At the HSE06 level, ordered Mg$_{0.5}$Cd$_{0.5}$Se [P$\bar{4}$m2] shows a unit cell dimension a of 4.285 Å, a c of 6.021 Å, a crystal density of 4.426 g/cc and a mean nearest-neighbour distance of 2.600 Å. At the r2SCAN level, Sn$_{2}$Ru [I4/mcm] shows a unit cell dimension a of 6.379 Å, a c of 5.771 Å, a crystal density of 9.572 g/cc and a mean nearest-neighbour distance of 2.790 Å. Experimentally, it has a = 6.389, c = 5.693 Å (diffraction).